First-principles data

zinc-blende cadmium selenide, (110) biaxial strain, ε∥ = +2.4%, ε⊥ = 0 | DFT-r2SCAN | mean electron effective mass 0.09 electron masses [measured: CdSe (F-43m): electron mass = 0.119 m_e (film, doped, 10.5 nm, 4.2 K, cyclotron resonance)]
InAl4P4N (space group Imm2) | SOGGA11 | mean electron effective mass 0.35 electron masses
Ag2CdSiS3Te (space group Cm, no. 8), under biaxial strain of +2.4% in the (001) plane | LAK | mean electron effective mass 0.19 electron masses
Sr3Ga2O6 (space group I4/mmm, no. 139) | TM | mean electron effective mass 0.34 electron masses
Ba2PbTiO6 (space group Fm-3m, no. 225), under biaxial strain of +3% in the (001) plane | vdW-DF-C09 | mean electron effective mass 0.33 electron masses
C2H10BN (space group P21/c, no. 14), under an applied pressure of 1.5 GPa | PBEsol+D3(BJ) | mean electron effective mass 1.96 electron masses
C6H18Si2S (space group C2/c, no. 15) | rVV10 | mean electron effective mass 0.52 electron masses
4H-ZnS (space group P63mc), +5.4% shear strain between [0001] and [1-100] | vdW-DF2 | mean electron effective mass 0.14 electron masses [measured: unstrained ZnS (phase not stated): electron mass = 0.27 m_e (300 K, zincblende and wurtzite not distinguished)]
CdZnGeSe4 (space group I-4), -4.5% biaxial strain in the (001) plane, other dimensions held | TASK | mean electron effective mass 0.25 electron masses
Mo2Se3Te (space group R3m) | DFT-HSE06 | mean electron effective mass 0.64 electron masses
Sr2NbN3 (space group C2/c, no. 15) | DFT-r2SCAN (remark: doubtful) | mean electron effective mass 1.01 electron masses
PbBeZn2Te4 (space group P3m1, no. 156) | DFT (LDA) | mean electron effective mass 0.66 electron masses
KO (potassium peroxide) (space group Cmce, no. 64), ε = +1.5% along [100], all other strain components zero | DFT-r2SCAN | mean electron effective mass 1.01 electron masses
C22F14 (space group P21/c), -3% biaxial strain in the (010) plane, other dimensions held | r2SCAN+rVV10 | mean electron effective mass 1.36 electron masses
KLaSiSe2S2 (space group P21) | DFT-PBEsol (remark: doubtful) | mean electron effective mass 1.38 electron masses
CdPb4S5 (space group I4/mmm), -1% uniaxial strain along [100] | DFT-r2SCAN | mean electron effective mass 0.26 electron masses